r²SCAN run on Ag2CuF6 (space group P2/m) finished: net spin moment = 0.00 μB/atom
r²SCAN run on calcium manganese beryllium phosphide (CaMnBeP2) (space group P4/nmm), (1 0 3) slab finished: IP = 3.60 eV
r²SCAN run on gold ruthenium oxide (Au2RuO6) (space group C2/m) finished: largest atom-resolved magnetic moment = 0.84 μB, μ0M = 0.00 T, absolute spin polarisation at the Fermi level = 0.00 %, energy advantage of parallel spin alignment over the best alternative arrangement = -14.9 meV per magnetic atom
r²SCAN run on SrMgIn2O5 (space group C2/m) finished: formation energy from the elements = -2.35 eV atom⁻¹
r²SCAN run on Cd2OTe (space group I-42d) finished: rigidity modulus = 15 GPa, elastic modulus = 41 GPa
r2SCAN+U run on manganese iron fluoride (MnFeF6) (space group C2/c) finished: K0 = 26 GPa
r²SCAN run on Y6Fe2Ga (space group Immm), (110) surface finished: work function = 3.32 eV
r²SCAN run on copper aluminum telluride (CuAlTe2) (space group I-42d) finished: theoretical Eg = 1.65 eV; vs experiment: band gap 2.18 eV (single crystal, 80 K, absorption edge from transmission and reflection)
r²SCAN run on Ta6GeBi (space group I4/mmm) finished: formation energy from the elements = -0.10 eV atom⁻¹
r²SCAN run on V3In2Sn5 (space group Cmmm) finished: D_calc = 7.21 g/cc, decomposition energy (negative if stable) = 36 meV atom⁻¹, E_coh = 3.56 eV atom⁻¹, total density of states (TDOS) at EF = 0.41 per eV per atom
r²SCAN run on triclinic Al11Mn4(0 1 -1) surface finished: work function = 4.25 eV
r²SCAN run on ErNi2Al5 intermetallic (space group Immm) finished: formation energy from the elements = -0.59 eV atom⁻¹
HSE06 run on cesium manganese sulfide (Cs2Mn3S4) (space group Ibam) finished: largest atom-resolved magnetic moment = 4.30 μB, μ0M = 0.00 T, energy advantage of parallel spin alignment over the best alternative arrangement = -180 meV per magnetic atom
the learned potential PET-MAD, at its own relaxed structure and not DFT's run on zirconium nitride (Zr3N4) (space group Cmmm) finished: mean atomic volume of the MLFF-optimized structure = 13.45 Å³/atom, MLFF-predicted E_form after MLFF relaxation = -1.634 eV atom⁻¹, MLIP energy above competing phases (MLIP-relaxed structures) = 190 meV atom⁻¹; vs experiment: Zr3N4 (I-43d): volume 10.94 Å³/atom (diffraction)
r²SCAN run on vanadium nickel silicide (VNiSi) (space group P-62m) finished: average volume per atom = 12.2 Å³/atom
r²SCAN run on Mo3B4O15 (space group Pm) finished: D_calc = 3.46 g/cc, decomposition energy (negative if stable) = 32 meV atom⁻¹, E_coh = 6.08 eV atom⁻¹
r2SCAN+U+rVV10 run on MnCdGeO4 (space group Pnma) finished: noncollinear (NCL) energy gain ΔE vs. the lowest collinear (CL) state = 0.0 meV per magnetic atom, non-collinear energy gain ΔE at fixed cell and atomic positions = 0.0 meV per magnetic atom, energy lowering from the most stable planar or collinear to a non-coplanar spin structure = 0.0 meV per magnetic atom, stabilisation energy of the lowest-energy order found (collinear or non-collinear) with respect to the candidate's own magnetic order = 0.0 meV per magnetic atom, net magnetisation per magnetic atom with non-collinear spins allowed = 0.00 μB, magnetisation with non-collinear order allowed = 0.00 T
r2SCAN+rVV10 run on iron lead antimonide (FePb2Sb) (space group C2/m) (remark: the magnetic order is undecided) finished: net spin moment = 0.62 μB/atom
r2SCAN+U run on Mo11MnBa6Cs12O48 (space group P1) (remark: the magnetic order is undecided) finished: net spin moment = 0.01 μB/atom
PBEsol+DMFT at 600 K with a fixed double counting, paramagnetic run on Fe7Al8 intermetallic (space group P4/mmm), double counting: fixed, bands: pbesol, kelvin: 600 finished: energy gap from paramagnetic DMFT = 0.0 eV, m*/m_band (DMFT) = 2.18, γ_DMFT per f.u. = 114.0 mJ/(mol K²), largest long-time local moment (z component, paramagnetic DMFT) = 0.95 μB, largest DMFT instantaneous on-site magnetic moment (z component) = 1.89 μB
r²SCAN run on NiPd2Zn intermetallic (space group P4/mmm), (1 0 1) slab finished: surface energy per unit area = 1.74 J/m²
r2SCAN+U run on zinc vanadium oxide (ZnV4O9) (space group P4/n) finished: net spin moment = 0.00 μB/atom
r2SCAN+DMFT at 600 K with a fixed double counting, paramagnetic run on magnesium manganese boride (MgMn2B4) (space group Immm), double counting: fixed, bands: r2scan, kelvin: 600 finished: energy gap from paramagnetic DMFT = 0.0 eV, DMFT local moment m_loc on long timescales = 1.43 μB, instantaneous local moment from dynamical mean-field theory = 2.33 μB
r²SCAN run on calcium magnesium molybdenum nitride (CaMgMo2N4) (space group P21/m) finished: D_calc = 6.05 g/cc, decomposition energy (negative if stable) = 195 meV atom⁻¹, E_coh = 5.16 eV atom⁻¹, total density of states (TDOS) at EF = 0.21 per eV per atom
harmonic phonons (r2SCAN+U+rVV10, with PBEsol+U's Born charges) run on orthorhombic CuGeO3 (space group Pmma) finished: r2SCAN+U frequency of the lowest zone-center optical mode (imaginary reported as negative) = 58 cm^-1, r2SCAN+U maximum zone-center phonon frequency without the nonanalytic correction = 865 cm^-1, lowest vibrational frequency among modes that double the unit cell (r2SCAN with Hubbard U, negative for an unstable mode) = 40 cm^-1, r2SCAN+U most negative phonon frequency (0 if no imaginary modes) = 0 cm^-1, maximum phonon frequency ω_max calculated with r²SCAN+U = 882 cm^-1, average vibrational frequency from r2SCAN with a Hubbard U correction = 394 cm^-1; vs experiment: highest zone-centre phonon 880 cm⁻¹ (orthorhombic, powder, 300 K, FT-Raman spectroscopy)
r²SCAN run on magnesium cobalt tin sulfide (MgCoSnS3) (space group Pnma) finished: formation energy from the elements = -0.83 eV atom⁻¹
r²SCAN run on Ti2AuGa intermetallic (space group I4/mmm) finished: D_calc = 9.24 g/cc, decomposition energy (negative if stable) = -13 meV atom⁻¹, E_coh = 4.42 eV atom⁻¹, total density of states (TDOS) at EF = 0.53 per eV per atom
HSE06 run on NaC2O2 (space group P21/c) finished: theoretical minimum direct band gap = 4.06 eV
r2SCAN+rVV10 run on thorium tin oxide (ThSn2O4) (space group I4/mmm) finished: formation energy from the elements = -2.58 eV atom⁻¹
HSE06+D3 run on Sb2SiSe5 (space group P21/c) finished: formation energy from the elements = -0.33 eV atom⁻¹
r²SCAN run on BaCl2F8 (space group I-4) finished: formation energy from the elements = -1.65 eV atom⁻¹
r²SCAN run on tantalum iridium carbide (Ta2Ir6C) (space group Fm-3m) finished: average volume per atom = 14.1 Å³/atom